Computed values

PBEsol run on AlN in F-43m, O substituting for N, 1 in 27 finished: cell parameter a = 4.376 Å, mean dopant–neighbour distance over the 4 closest atoms = 1.962 Å, relative change in mean atomic volume = -0.113 %
PBE+D3(BJ) run on CdI2-type platinum diselenide finished: cell parameter a = 3.770 Å, length of lattice vector c = 4.833 Å [experimental value: a = 3.724, c = 5.062 Å (trigonal, C6)]
PBEsol run on Al3CuCo in P3m1 finished: cell parameter a = 4.047 Å, length of lattice vector c = 4.902 Å, D_calc = 4.859 g/cc, average nearest-neighbor distance = 2.414 Å, shortest interatomic distance = 2.380 Å
PBE+D3(BJ) run on NbWO4 in P-6m2, Sb_Nb, sublattice concentration 1/4 finished: cell parameter a = 2.895 Å, length of lattice vector c = 9.928 Å, mean dopant–neighbour distance over the 6 closest atoms = 2.082 Å, relative change in mean atomic volume = 0.926 %
PBEsol run on ZnMg2O3 in Immm, H_O (site 1 of 2), sublattice concentration 1/15 finished: cell parameter a = 3.013 Å, b-axis length = 4.256 Å, length of lattice vector c = 9.062 Å, mean dopant–neighbour distance over the 6 closest atoms = 2.210 Å, relative change in mean atomic volume = 2.258 %
PBEsol run on HgCdS2 in P3m1 finished: cell parameter a = 4.149 Å, length of lattice vector c = 6.745 Å, D_calc = 6.228 g/cc, average nearest-neighbor distance = 2.533 Å, shortest interatomic distance = 2.527 Å
r2SCAN run on cadmium antimonide in Pbca, Al_Cd, 6.25% Al-doped finished: cell parameter a = 6.531 Å, b-axis length = 8.327 Å, length of lattice vector c = 8.670 Å, mean dopant–neighbour distance over the 5 closest atoms = 2.838 Å, relative change in mean atomic volume = 0.182 %
PBE run on Sc2YN3 in Cmcm finished: cell parameter a = 4.672 Å, b-axis length = 13.91 Å, length of lattice vector c = 4.672 Å
r2SCAN run on Ga2YN3 in P3m1, Al_Ga (site 2 of 2), sublattice concentration 1/8 finished: cell parameter a = 3.338 Å, length of lattice vector c = 8.350 Å, mean dopant–neighbour distance over the 4 closest atoms = 1.952 Å, relative change in mean atomic volume = -0.694 %
PBE run on lucabindiite (KAs4O6Cl) finished: cell parameter a = 5.338 Å, length of lattice vector c = 9.219 Å [experimental value: a = 5.252, c = 8.88 Å (X-ray diffraction)]
r²SCAN+D3(BJ) run on Sn4S7Se in Cm, As substituting for S (site 3 of 7), 14.3% As finished: cell parameter a = 24.17 Å, b-axis length = 3.678 Å, length of lattice vector c = 6.564 Å, mean dopant–neighbour distance over the 3 closest atoms = 2.749 Å, relative change in mean atomic volume = -2.083 %
PBE run on LiBGeO4 in I-4 finished: cell parameter a = 4.551 Å, length of lattice vector c = 6.989 Å [experimental value: a = 4.501, c = 6.898 Å]
PBE run on titanium monosilicide in Pnma, Zn_Si, biaxial ε∥ = +2.4% on (100), 12.5% Zn finished: cell parameter a = 6.449 Å, b-axis length = 3.738 Å, length of lattice vector c = 5.131 Å, mean dopant–neighbour distance over the 9 closest atoms = 2.648 Å, relative change in mean atomic volume = 0.775 %
PBEsol run on SnSi4C5 in Cm finished: cell parameter a = 10.54 Å, b-axis length = 3.172 Å, length of lattice vector c = 7.794 Å
PBEsol run on ScInSe3 in P63/mmc, Cl_Se (3-fold site), 16.7% Cl-doped finished: cell parameter a = 4.263 Å, length of lattice vector c = 16.25 Å, mean dopant–neighbour distance over the 3 closest atoms = 2.461 Å, relative change in mean atomic volume = -2.056 %
rev-vdW-DF2 run on Ge2SbAlTe5 in P3m1 finished: cell parameter a = 4.184 Å, length of lattice vector c = 16.89 Å
PBEsol run on Al2CuMg in Cmcm, Cd_Al, sublattice concentration 1/16 finished: cell parameter a = 3.967 Å, b-axis length = 9.255 Å, length of lattice vector c = 7.124 Å, mean dopant–neighbour distance over the 12 closest atoms = 2.888 Å, relative change in mean atomic volume = 0.946 %
PBE run on PbGaTi6 in P-6m2 finished: cell parameter a = 5.855 Å, length of lattice vector c = 4.741 Å
r2SCAN run on Ga2InPAs2 in P3m1, Zn_In, sublattice concentration 1/4 finished: cell parameter a = 4.006 Å, length of lattice vector c = 9.988 Å, mean dopant–neighbour distance over the 4 closest atoms = 2.404 Å, relative change in mean atomic volume = -2.616 %
LDA run on w-boron nitride in P63mc finished: cell parameter a = 2.523 Å, length of lattice vector c = 4.175 Å, D_calc = 3.580 g/cc, average nearest-neighbor distance = 1.548 Å, mean N–neighbor distance (4 nearest neighbors) = 1.552 Å [experimental value: a = 2.55 Å (wurtzite, 300 K), density 3.48 g/cm³ (wurtzite, 300 K)]
PBE run on gamma-Si3N4 in Fd-3m, Al substituting for Si (6-fold site), 1 in 12 finished: cell parameter a = 7.817 Å, mean dopant–neighbour distance over the 6 closest atoms = 1.964 Å, relative change in mean atomic volume = 1.129 %
LDA run on Mo3WN4 in P-6m2, O_N (next to 6 Mo), sublattice concentration 1/16 finished: cell parameter a = 2.826 Å, length of lattice vector c = 11.31 Å, mean dopant–neighbour distance over the 6 closest atoms = 2.197 Å, relative change in mean atomic volume = 0.253 %
PBE+D3(BJ) run on SbTaS2Se2 in P-6m2, I_S, 12.5% I-doped finished: cell parameter a = 3.504 Å, length of lattice vector c = 12.91 Å, mean dopant–neighbour distance over the 3 closest atoms = 3.132 Å, relative change in mean atomic volume = 4.886 %
PBE run on rock-salt magnesia finished: cell parameter a = 4.256 Å [experimental value: a = 4.2 Å (periclase, fully sintered)]